First-principles data

[SevenNet-0 (machine-learned potential)] pyrite-type lead(IV) oxide: volume = 13.6 Å³/atom; vs expt.: PbO2 (P42/mnm): volume 13.88 Å³/atom (diffraction)